DFT results

Formula, Space group, Case, experiment, Theory, Remark, Result
ordered FeSe1.5S0.5, Pm, "(010)-oriented surface, without spin polarization", -, r2SCAN+rVV10, -, surface energy γ 1.45 J m-2
SrTi2O5, Cmmm, -, -, DFT-r2SCAN, -, magnetic moment 0.00 Bohr magnetons per atom
Co13Ga3, Amm2, -, -, DFT-r2SCAN, -, magnetic moment 1.34 Bohr magnetons per atom
MgHg2, P6_222, -, -, DFT-r2SCAN, -, hyperbolic window width ΔE 0.00 eV; CIELAB chroma 4; perceptual lightness L* 91; red–green coordinate a* -4; b* -2; lowest principal plasma energy 4.36 eV
BaSrSi, F-43m, -, -, r2SCAN+rVV10, -, incompressibility 27 GPa
half-Heusler LiAlSi, -, "gap: HSE06, wavelength: 365, period: 100, width: 30, height: 150", -, an index that was given by hand, with an index that was given by hand, wire-grid extinction ratio (ER) at λ = 365 nm 65.6 dB; wire grid polarizer transmission (365 nm) 58 %; index of refraction of the film at 365 nm 4.04; k_film(365 nm) 2.41
Ti2Nb4V4O11, C2/m, "double counting: following, bands: r2scan, kelvin: 600, wavelength: 633", -, "r2SCAN+DMFT at 600 K with no U on the anions, paramagnetic, at long wavelengths", -, n(ω→0) from DMFT 3.75
hexagonal Be3N2, -, "temperature: 300, bands: hse06, carriers: electrons, doping: 19", -, "strained cells' levels (r2SCAN, without spin-orbit coupling)", -, conduction-band deformation potential 2.7 eV
Li5Sc4NbRh4HgSn5, I-4, -, -, DFT-r2SCAN, -, G-modulus 60 GPa; elastic modulus (E) 151 GPa
BaY2(O2)F6, C2/m, (110)-oriented surface, -, r2SCAN+rVV10, -, surface energy γ 0.61 J m-2
Nb4NiGe, I422, "(101)-oriented surface, without spin polarization", -, DFT-r2SCAN, -, surface energy γ 2.49 J m-2
Mg2NiO3, P-3m1, -, -, DFT-r2SCAN, the magnetic order is undecided, maximum on-site magnetic moment 1.64 μB; μ_0M_s 0.42 T; magnetic energy difference ΔE = E_other − EFM (lowest-energy other order) 0.0 meV per magnetic atom
NbWS4, P-6m2, -, -, DFT-r2SCAN, -, "lowest principal plasma energy 1.09 eV; ratio of the second-largest to the largest principal plasma energy 1; flat-surface solar absorptance 69 %; T_vis (daylight, 10 nm thick film) 55 %; plasmonic quality factor −ε1/ε2 at 633 nm 0.00; R(633 nm) 31 %"
PaB12, Fm-3m, -, -, DFT-r2SCAN, -, mass density 5.69 g/cm3; energy above the convex hull of competing phases -58 meV atom⁻¹; cohesive energy Ec 6.51 eV/atom; DOS(EF) 0.28 per eV per atom
Ho5Si3C, P6_3/mcm, -, -, DFT-r2SCAN, -, V/N 21.6 Å^3/atom
GeClF, P2_13, -, -, DFT-r2SCAN, -, mass density 3.06 g/cm3; energy above the convex hull of competing phases 67 meV atom⁻¹
pyrochlore In2Ge2O7, -, -, In2Ge2O7 (C2/m): volume 12.54 Å³/atom (diffraction), DFT-HSE06, -, V/N 10.4 Å^3/atom
Ni3Ge, Pmmn, -, -, DFT-r2SCAN, -, incompressibility 215 GPa
CsTi2SbO6, R3, -, -, DFT-r2SCAN, -, theoretical band-gap energy 3.51 eV
Cu3GeSe4, I-42m, (102)-oriented surface, -, DFT-r2SCAN, -, work function Φ 5.28 eV
Mg2TiO3, P-3m1, -, -, DFT-r2SCAN, -, magnetic moment 0.00 Bohr magnetons per atom
InSbS3, Pnma, -, -, DFT-HSE06, -, theoretical direct band gap 2.40 eV
T2-MgAl2C2, P-3m1, temperature: 300, -, DFT-r2SCAN, -, "lattice thermal conductivity along the most conductive direction at 300 K (BTE, r2SCAN) 21.88 W/m-K; isotopically pure average lattice thermal conductivity at 300 K (r2SCAN, BTE) 20.05 W/m-K; 4ph scattering rate Γ_4ph normalised by the total rate for heat-carrying modes at 300 K (BTE with r2SCAN force constants) 7.6 %; MFP below which phonons contribute 50% of κ_lat at 300 K (r²SCAN, BTE) 29.3 nm; lattice thermal conductivity κa at 300 K from r2SCAN BTE calculations 21.88 W/m-K; κL along b at 300 K (r2SCAN, phonon BTE) 21.88 W/m-K"
ordered Hf0.5Zr0.5Be2, P6/mmm, -, -, DFT-PBEsol, -, G-modulus 105 GPa; elastic modulus (E) 248 GPa